Computed values

Task: estimate the DFT (PBEsol) result for GeSb2SeTe3 (space group No. 44) (3 GPa).
Answer: volume 27.9 A^3/atom

Task: estimate the HSE06@PBE result for h-boron nitride (space group No. 194) (-0.75% strain applied along the [0001] axis).
Answer: calculated min. direct gap 4.769 eV
Experimentally, BN (hexagonal (layered), P63/mmc) has a smallest direct gap of 6.42 eV (film, 300 K, photocurrent excitation spectroscopy).

Q: What does PW91 give for Bi2NbTa (space group No. 8) (remark: doubtful: it includes the strain energy of another functional's geometry)?
A: The ΔEf is 0.44 eV atom⁻¹.

Q: What does DFT (r2SCAN) give for Ru3PtPdSi5 (space group P4mm)?
A: The volume is 13.1 A^3/atom.

Task: estimate the DFT (PBE) result for Be3InPBi2 (space group No. 187).
Answer: ΔEf 0.18 eV atom⁻¹

Task: estimate the DFT (PBEsol) result for SnGeSi4N8 (space group No. 6) (biaxially strained by +1.5% in the (001) plane).
Answer: calculated band gap Eg 2.56 eV

Q: What does PET-OMat-S (machine-learned potential) give for nickel monosilicide (NiSi) (space group No. 59) (biaxially strained by +1.5% in the (001) plane)?
A: The lowest optical phonon frequency at Γ (imaginary shown as negative) is 175.8 cm⁻¹.

Q: What does DFT (PBE) give for Ru2HfY (space group No. 123) (biaxially strained by -2.4% in the (001) plane)?
A: The (001) out-of-plane strain is 1.805 %.

Task: estimate the DFT (PBE) result for a 2D form of tantalum disulfide (TaS2).
Answer: N(E) within ~0.2 eV of EF 0.517 states/eV per atom and mean 2D Young's modulus 95.07 N/m

Q: What does GW (G₀W₀@PBEsol) give for Al4PAs3 (space group Amm2) (+2.25% biaxial strain in the (001) plane)?
A: The calculated min. direct gap is 1.738 eV.

Task: estimate the DFT (PBE) result for FeCoB (space group Fmmm) (+4.5% shear strain between [010] and [100]).
Answer: net spin moment 1.00 μB per atom

Task: estimate the PET-MAD-S 1.6 (machine-learned potential) result for Li2ClBr (space group No. 156) (biaxially strained by +1% in the (0001) plane).
Answer: volume 23.0 A^3/atom

Task: estimate the optB88-vdW result for MoSTe (space group R3m) (-1.6% biaxial strain in the (0001) plane).
Answer: volume 21.7 A^3/atom

Q: What does DFT (PBEsol) give for NiPtCoFe (space group No. 47) (under biaxial strain of +2.4% in the (010) plane, other dimensions fixed)?
A: The N(E) within ~0.2 eV of EF is 0.760 states/eV per atom, the Fermi-surface average of vF is 3.530 10⁵ m/s, the spin polarization around the Fermi energy is -48.84 %, the maximum atom-resolved spin moment is 2.907 μB, the total energy per atom referenced to zero strain is 20.09 meV atom⁻¹ and the average of the two in-plane principal stresses (tension taken as positive) is 10.73 GPa.

Task: estimate the MACE-MPA-0 (machine-learned potential) result for Co9MoTa2 (space group No. 160) (biaxially strained by +0.8% in the (0001) plane).
Answer: volume 12.1 A^3/atom

Q: What does PBE+D3 give for SnSSe (space group No. 9) (remark: doubtful: it relaxed to a cell whose proportions differ from the given one's by over 8%)?
A: The volume is 29.5 A^3/atom.

Q: What does DFT (r2SCAN) give for CrN (space group I4/mmm) (+1.5% shear strain between [110] and [001])?
A: The maximum atom-resolved spin moment is 2.655 μB, the total energy per atom referenced to zero strain is 0.911 meV atom⁻¹ and the τ is 1.978 GPa.
In the lab, unstrained CrN (orthorhombic, Pnma) shows an ordered moment of 2.4 μB (for Cr).

Task: estimate the rigid-ion Morse (force field) result for rutile germanium dioxide (biaxially strained by -0.8% in the (001) plane).
Answer: total energy per atom referenced to zero strain 1.952 meV atom⁻¹ and average of the two in-plane principal stresses (tension taken as positive) -4.214 GPa

Q: What does DFT (r2SCAN) give for Hf6BSnSi (space group P-6) (on the lattice of Ti6BSnSi)?
A: The N(E) within ~0.2 eV of EF is 0.505 states/eV per atom.

Q: What does rev-vdW-DF2 give for TaTiS4 (space group No. 187) (0.5 GPa)?
A: The volume is 19.0 A^3/atom.

Q: What does DFT (PBEsol) give for SnSi2 (space group Cm) (+3.6% uniaxial strain along [100], other dimensions held)?
A: The total energy per atom referenced to zero strain is 12.38 meV atom⁻¹ and the uniaxial normal stress (compression negative) is 4.375 GPa.

Q: What does hybrid DFT (HSE06) give for Cr2LaBO6 (space group No. 155) (+2.25% [1-100]/[0001] shear strain)?
A: The calculated min. direct gap is 3.944 eV and the maximum atom-resolved spin moment is 2.805 μB.

Task: estimate the DFT (PBEsol) result for CdZnW2O8 (space group P2) (-0.8% uniaxial strain along [001]).
Answer: calculated min. direct gap 2.916 eV

Task: estimate the DFT (PBE) result for CrAuTe2 (space group No. 164) (biaxially strained by -1% in the (11-20) plane).
Answer: (11-20) out-of-plane strain 1.295 %